[GGA-PBEsol] TiSiC2 [P-4m2]: hole effective mass (harmonic mean over directions) = 1.191 m0, shear modulus (VRH average) = 57.20 GPa, Young's modulus (Voigt–Reuss–Hill average) = 156.0 GPa, elastic stiffness c11 = 359.9 GPa, elastic stiffness c12 = 67.09 GPa
[GGA-PBEsol] orthorhombic SnGe8Pb3 [Pmm2], at 0.5 GPa: a = 4.190 Å, unit-cell parameter b = 4.284 Å, c lattice constant = 18.55 Å, volumetric mass density = 6.589 g/cc, average nearest-neighbor distance = 2.570 Å, shortest Ge–neighbor distance in the first coordination shell = 2.498 Å
[r²SCAN] monoclinic barium strontium titanium selenide BaSrTiSe4 [P2_1/m]: highest Γ-point phonon frequency of the simulation cell = 374.1 cm⁻¹
[r2SCAN+D4] orthorhombic ordered CdS0.75Se0.25 [Pmm2]: lowest zone-center optical phonon frequency (negative if imaginary) = 40.02 cm⁻¹, average ε∞ = 5.745, n_avg (long-wavelength limit, mean over directions) = 2.397; vs experiment: CdS0.75Se0.25 (alloy, P63mc): refractive index 2.32 (film, transmission)
[SOGGA11] tetragonal intermetallic PdAuZn [I4mm]: calculated electronic band gap = 0.00 eV
[rigid-ion Morse (force field)] orthorhombic strontium zinc oxide Sr2ZnO3 [Immm]: shear modulus (VRH average) = 43.71 GPa, Young's modulus (Voigt–Reuss–Hill average) = 112.2 GPa, Poisson's ratio (Voigt–Reuss–Hill average) = 0.283, longitudinal acoustic velocity (polycrystalline average) = 5.204 km s⁻¹, transverse elastic wave velocity in the polycrystal = 2.863 km s⁻¹, elastic Debye temperature θD = 385.4 K
[PET-OMAD-S (machine-learned potential)] BeCd3Te4 [Cm]: formation enthalpy = -0.34 eV/atom
[HSE] orthorhombic vanadium tungsten silicide V3WSi2 [Fmm2]: calculated electronic band gap = 0.00 eV
[mBEEF] Ti3Mo2Co [P4/mmm]: cell volume per atom = 14.7 Å³/atom
[HSE] trigonal barium calcium silver arsenide BaCaAg2As2 [P-3m1], biaxially strained by -1% in the (11-20) plane: calculated min. direct gap = 0.529 eV, strain-induced change in total energy = 1.645 meV/atom, mean in-plane stress σ∥ (positive = tensile) = -1.075 GPa
[r2SCAN+rVV10] Sn2S3Te [Pm], on the lattice of W2S3Te: calculated electronic band gap = 0.00 eV
[DD-PBE0] triclinic Rb2Sb2STe3 [P1]: calculated electronic band gap = 1.98 eV
[r²SCAN] tetragonal gallium niobium oxide GaNbO4 [I-4] (remark: without LO-TO splitting): maximum zone-center phonon frequency (no LO-TO splitting) = 1030 cm⁻¹
[PET-OMat-S (machine-learned potential)] orthorhombic potassium platinum selenide K2Pt3Se4 [Fmmm]: cell volume per atom = 27.6 Å³/atom
[DD-r2SCANH] monoclinic ThSe2Cl2 [C2/m]: calculated electronic band gap = 2.65 eV
[r2SCAN+D3(BJ)] monoclinic Na2ThBr5Cl [Cm]: volumetric mass density = 4.068 g/cc, average nearest-neighbor distance = 2.810 Å, a = 7.280 Å, unit-cell parameter b = 12.65 Å, c lattice constant = 6.321 Å, lattice parameter β (conventional cell) = 91.00 degrees